When InGa3PSb2As in Pmm2, No. 25 (-2% uniaxial strain along [001]) is calculated with PBEsol, the mean atomic volume is 26 Å3/atom.
When La2NiRhGe6 in Amm2 is calculated with r2SCAN, the mean atomic volume is 19 Å3/atom.
We ran PBEsol on MgZn4Te2Se3 in P1, No. 1 and found that its mean atomic volume is 25 Å3/atom.
We ran PET-OMat-S (machine-learned potential) on Ca2RhPt3 in R-3m, No. 166 and found that its mean atomic volume is 19 Å3/atom.
We ran PET-MAD-S 1.6 (machine-learned potential) on FrLuTe2 in P63/mmc and found that its mean atomic volume is 39 Å3/atom.
When ZrTiV4Mo6 in C2/m is calculated with mBEEF, the mean atomic volume is 15 Å3/atom.
We ran r2SCAN on Hf3ZrO8 in P1 and found that its mean atomic volume is 11 Å3/atom.
When NbTa2Mo5 in I4/mmm, No. 139 is calculated with r2SCAN+SOC, the mean atomic volume is 16 Å3/atom.
We ran r2SCAN+rVV10 on Ba6SrCa2Zn3 in Cmm2, No. 35 (+1.5% biaxial strain in the (001) plane) and found that its mean atomic volume is 44 Å3/atom.
We ran PET-OMat-S+D3(BJ) (machine-learned potential) on Hg3Zn3Se4Te2 in Cm, No. 8 (at 2 GPa) and found that its mean atomic volume is 27 Å3/atom.
We ran LAK on CdTiSeO6 in P312, No. 149 and found that its mean atomic volume is 12 Å3/atom.
We ran r2SCAN on L10 ZnPt and found that its mean atomic volume is 14 Å3/atom. Experiment gives ZnPt (P4/mmm) a volume of 14.40 Å³/atom (diffraction).
When NbWRu6Si4 in I4/mmm, No. 139 (+1% uniaxial strain along [001]) is calculated with PET-OMAD-S (machine-learned potential), the mean atomic volume is 13 Å3/atom.
We ran HSE06 on ZrTiRuN3 in P312, No. 149 and found that its mean atomic volume is 10 Å3/atom.
We ran PBEsol on Nb3Ru in Fm-3m, No. 225 and found that its mean atomic volume is 16 Å3/atom.
We ran MACE-MPA-0+D3(BJ) (machine-learned potential) on trigonal Se in P3121 (-0.8% biaxial strain in the (11-20) plane) and found that its mean atomic volume is 29 Å3/atom. As measured, unstrained Se (P3121) has a volume of 27.26 Å³/atom (diffraction).